Calculated properties

F<sub>12</sub>PdPtRb<sub>4</sub> (R-3m); PW91; volume: 18.8 Å³/atom
HfZrSi2Se8 (C222); DFT-PBE; electron effective mass: 0.53 m_e
GaN<sub>8</sub>Sc<sub>5</sub>Y<sub>2</sub> (P4/mmm); DFT (LDA) (remark: doubtful: it includes the strain energy of another functional's geometry); formation energy: -1.99 eV/atom
FeNi<sub>6</sub>Pt (P4/mmm); DFT (LDA); density of states within about 0.2 eV of the Fermi level: 1.294 states/eV per atom; spin polarisation near the Fermi level: -56.72 %; largest spin moment on one atom: 2.687 μB
Hf<sub>2</sub>S<sub>6</sub>Zr, two-dimensional crystal; rev-vdW-DF2; electron affinity: 5.39 eV
MoS<sub>2</sub>Se<sub>6</sub>W<sub>3</sub>, two-dimensional crystal, -3% biaxial strain in its plane; PW91; theoretical smallest direct gap: 1.517 eV
CP<sub>2</sub>Sr<sub>2</sub>Y<sub>2</sub> (P-6m2); PET-MAD-S 1.6 (machine-learned potential); lowest optical phonon at the zone centre (negative if imaginary): 59.52 cm⁻¹
cubic AlLaO<sub>3</sub> (Pm-3m); DFT-PBEsol; formation energy: -3.41 eV/atom [experiment: La2Al2O6 (R-3c): formation enthalpy = -3588 kJ/mol (298 K)]
Ag<sub>5</sub>HgO<sub>6</sub>Sb (P-31c), -3.6% biaxial strain in the (11-20) plane, other dimensions held; DFT-PBE; theoretical band gap: 0.00 eV
ordered HfS<sub>1.25</sub>Se<sub>0.75</sub> (Cm); DFT-PBEsol; formation energy: -1.49 eV/atom
Ge2BiSb3Te8 (Pm), -1% biaxial strain in the (001) plane; PBE0@PBE (remark: doubtful: the step to a band edge, which was taken from another method's bands, may not hold here); theoretical smallest direct gap: 1.031 eV
GeMoSi<sub>3</sub>W (P4mm), +2.4% biaxial strain in the (001) plane; DFT-PBE; density of states within about 0.4 eV of the Fermi level: 0.149 states/eV per atom; energy relative to the unstrained cell: 21.41 meV/atom; mean in-plane stress, positive in tension: 9.874 GPa
Na2SnV3O8 (Cc); DFT-r2SCAN; largest spin moment on one atom: 1.800 μB
AlAsIn<sub>2</sub>N<sub>2</sub> (P3m1); DFT-PBEsol; volume: 16.8 Å³/atom
3R-NbSe<sub>2</sub> (R3m); DFT (LDA); density of states within about 0.2 eV of the Fermi level: 0.852 states/eV per atom; mean Fermi velocity: 2.704 10⁵ m/s; Drude plasma energy (mean over directions): 3.092 eV; Drude plasma energy (in the basal plane): 3.452 eV; Drude plasma energy (along c): 2.202 eV; resistivity times mean free path, ρλ (mean over directions): 15.75 10⁻¹⁶ Ω m² [experiment: NbSe2 (P63/mmc): plasma energy = 1.21 eV (along c, from the integrated optical conductivity, on a single crystal), plasma energy = 2.71 eV (in the basal plane, conductivity sum rule to 8), plasma energy = 1.21 eV (along c, conductivity sum rule to 8)]
IrPd$_2$NiSi$_2$ (P3m1); DFT-PBEsol; density of states within about 0.2 eV of the Fermi level: 0.379 states/eV per atom
Sn4Ge3C (Pm); DFT-PBE (remark: doubtful: the result may have an error that comes from the set-up or the analysis); mean distance from the Sn site to its first shell of neighbours: 2.661 Å
B<sub>2</sub>InN<sub>3</sub> (Cmc2<sub>1</sub>), -0.75% biaxial strain in the (100) plane; DFT-r2SCAN; energy relative to the unstrained cell: 2.135 meV/atom; mean in-plane stress, positive in tension: -5.623 GPa
Fe<sub>2</sub>Mn (P-3m1), -4.5% biaxial strain in the (0001) plane; DFT (LDA); lattice constant a: 2.293 Å; lattice constant c: 6.026 Å; density: 10.09 g/cm³; mean distance to the nearest neighbour: 2.293 Å; shortest distance from Mn to its first shell of neighbours: 2.293 Å; longest distance from Mn to its first shell of neighbours: 2.408 Å
B<sub>5</sub>GaP<sub>6</sub> (Cm), +1.5% biaxial strain in the (001) plane; r2SCAN+rVV10; theoretical band gap: 0.34 eV
MnSe (P6<sub>3</sub>/mmc); revPBE (remark: not the ground state); density of states within about 0.2 eV of the Fermi level: 0.609 states/eV per atom; mean Fermi velocity: 3.397 10⁵ m/s; spin polarisation near the Fermi level: 17.54 %; largest spin moment on one atom: 4.221 μB
CrMoSi<sub>2</sub> (P2<sub>1</sub>); TPSS; density of states within about 0.2 eV of the Fermi level: 0.877 states/eV per atom
S<sub>2</sub>Se<sub>2</sub>TiZr, two-dimensional crystal; DFT-PBEsol; work function: 5.45 eV
CrMoSe<sub>6</sub> (Fm-3m), on the lattice of MoCrS6; DFT-PBE; density of states within about 0.2 eV of the Fermi level: 0.782 states/eV per atom; spin polarisation near the Fermi level: 13.18 %; largest spin moment on one atom: 1.297 μB